{"compound": "monoclinic ordered CuIn0.5Al0.5O2", "space_group": "#12", "system": "ε_[100] = -1%, uniaxial", "method": "GGA-PBEsol", "lattice constant a [Å]": 11.39, "lattice constant b [Å]": 3.056, "lattice constant c [Å]": 5.420, "density [g/cm³]": 5.910, "mean distance to the nearest neighbour [Å]": 1.876, "shortest distance from Al to its first shell of neighbours [Å]": 1.903}
{"compound": "tetragonal NbTiSr2O6", "space_group": "#123", "system": "ε_[001] = -2.4%, uniaxial", "method": "GGA-PBEsol", "lattice constant a [Å]": 3.983, "lattice constant c [Å]": 7.726, "density [g/cm³]": 5.581, "mean distance to the nearest neighbour [Å]": 2.105, "shortest distance from Nb to its first shell of neighbours [Å]": 1.950, "longest distance from Nb to its first shell of neighbours [Å]": 1.992}
{"compound": "rhombohedral LuLaCO", "space_group": "#160", "system": "ε_[0001] = -1.5%, uniaxial", "method": "GGA-PBEsol", "lattice constant a [Å]": 3.567, "lattice constant c [Å]": 17.34, "density [g/cm³]": 8.913, "mean distance to the nearest neighbour [Å]": 2.458, "shortest distance from C to its first shell of neighbours [Å]": 2.450, "longest distance from C to its first shell of neighbours [Å]": 2.541}
{"compound": "trigonal ordered Mg0.2Zn0.8O", "space_group": "#156", "system": "ε_[1-100] = +2%, uniaxial", "method": "GGA-PBEsol", "lattice constant a [Å]": 3.289, "lattice constant c [Å]": 25.82, "density [g/cm³]": 5.094, "mean distance to the nearest neighbour [Å]": 1.977, "shortest distance from Zn to its first shell of neighbours [Å]": 1.978, "longest distance from Zn to its first shell of neighbours [Å]": 1.990}
{"compound": "rhombohedral Co11Mn4Ge5", "space_group": "#166", "method": "GGA-PBE", "lattice constant a [Å]": 4.046, "lattice constant c [Å]": 49.59}
{"compound": "monoclinic ordered Mg0.5Zn0.5O", "space_group": "#8", "system": "ε_[010] = +2.4%, uniaxial", "method": "r²SCAN", "lattice constant a [Å]": 10.69, "lattice constant b [Å]": 3.310, "lattice constant c [Å]": 8.866, "density [g/cm³]": 4.249, "mean distance to the nearest neighbour [Å]": 1.970, "shortest distance from Zn to its first shell of neighbours [Å]": 1.979}
{"compound": "HfZrO4", "space_group": "P-4m2", "system": "-1.5% biaxial strain in the (001) plane", "method": "GGA-PBE", "lattice constant a [Å]": 3.551, "lattice constant c [Å]": 5.291, "density [g/cm³]": 8.304, "mean distance to the nearest neighbour [Å]": 2.057, "shortest distance from O to its first shell of neighbours [Å]": 2.051, "longest distance from O to its first shell of neighbours [Å]": 2.062}
{"compound": "trigonal GaGe2SbTe5", "space_group": "#156", "system": "ε_biax = -0.75% in the (0001) plane", "method": "rVV10", "lattice constant a [Å]": 4.244, "lattice constant c [Å]": 17.17, "density [g/cm³]": 6.043, "mean distance to the nearest neighbour [Å]": 2.957, "shortest distance from Ge to its first shell of neighbours [Å]": 2.952, "longest distance from Ge to its first shell of neighbours [Å]": 3.088}
{"compound": "hexagonal Ge2Bi2Te5", "space_group": "P-3m1", "experiment": "a = 4.281, c = 17.265 Å (trigonal, 87 K), density = 7.17 g/cm³ (trigonal, 293 K, calculated from lattice parameters)", "method": "r²SCAN+rVV10", "lattice constant a [Å]": 4.305, "lattice constant c [Å]": 17.48, "density [g/cm³]": 7.111, "mean distance to the nearest neighbour [Å]": 3.013}
{"compound": "orthorhombic InOBr", "space_group": "#59", "system": "ε_[010] = +4.5%, uniaxial", "experiment": "InOBr (Pmmn): a = 3.611 Å (quoted from ICSD 24059, on the paper's own axes)", "method": "PBE+D3(BJ)", "lattice constant a [Å]": 3.613, "lattice constant b [Å]": 4.282, "lattice constant c [Å]": 8.564, "density [g/cm³]": 5.282, "mean distance to the nearest neighbour [Å]": 2.377, "shortest distance from In to its first shell of neighbours [Å]": 2.225}
{"compound": "Sn2GeSiO8", "space_group": "C2/m", "method": "r²SCAN", "lattice constant a [Å]": 9.052, "lattice constant b [Å]": 6.003, "lattice constant c [Å]": 4.546, "density [g/cm³]": 6.269, "mean distance to the nearest neighbour [Å]": 1.858, "β of the conventional cell [°]": 91.17}
{"compound": "CaCuP", "space_group": "P63/mmc", "system": "-1% biaxial strain in the (0001) plane", "experiment": "unstrained CaCuP (P63/mmc): a = 4.056, c = 7.805 Å (powder XRD)", "method": "r²SCAN", "lattice constant a [Å]": 3.974, "lattice constant c [Å]": 7.960, "density [g/cm³]": 4.106, "mean distance to the nearest neighbour [Å]": 2.542, "shortest distance from Ca to its first shell of neighbours [Å]": 3.037, "longest distance from Ca to its first shell of neighbours [Å]": 3.037}
{"compound": "FePt3", "space_group": "P4/mmm", "system": "at 1.5 GPa", "experiment": "FePt3 (isoferroplatinum, Pm-3m) at ambient pressure: density = 18.41 g/cm³ (calculated from X-ray cell)", "method": "GGA-PBEsol", "lattice constant a [Å]": 3.858, "lattice constant c [Å]": 3.814, "density [g/cm³]": 18.75, "mean distance to the nearest neighbour [Å]": 2.713, "shortest distance from Fe to its first shell of neighbours [Å]": 2.713, "longest distance from Fe to its first shell of neighbours [Å]": 2.728}
{"compound": "IrPtAl2", "space_group": "P4/mmm", "system": "+2% biaxial strain in the (001) plane", "method": "GGA-PBE", "lattice constant a [Å]": 2.956, "lattice constant c [Å]": 6.604, "density [g/cm³]": 12.70, "mean distance to the nearest neighbour [Å]": 2.646, "shortest distance from Al to its first shell of neighbours [Å]": 2.628, "longest distance from Al to its first shell of neighbours [Å]": 2.956}
{"compound": "monoclinic MnCrPGe", "space_group": "#8", "system": "ε_[100] = -3%, uniaxial", "method": "GGA-PBEsol", "remark": "doubtful", "lattice constant a [Å]": 4.912, "lattice constant b [Å]": 2.947, "lattice constant c [Å]": 6.764, "density [g/cm³]": 7.142, "mean distance to the nearest neighbour [Å]": 2.312, "shortest distance from Mn to its first shell of neighbours [Å]": 2.253}
{"compound": "orthorhombic Bi2In2Pd3Co3", "space_group": "#25", "method": "GGA-PBEsol", "lattice constant a [Å]": 4.388, "lattice constant b [Å]": 5.299, "lattice constant c [Å]": 7.609, "density [g/cm³]": 10.73, "mean distance to the nearest neighbour [Å]": 2.529, "shortest distance from Co to its first shell of neighbours [Å]": 2.407}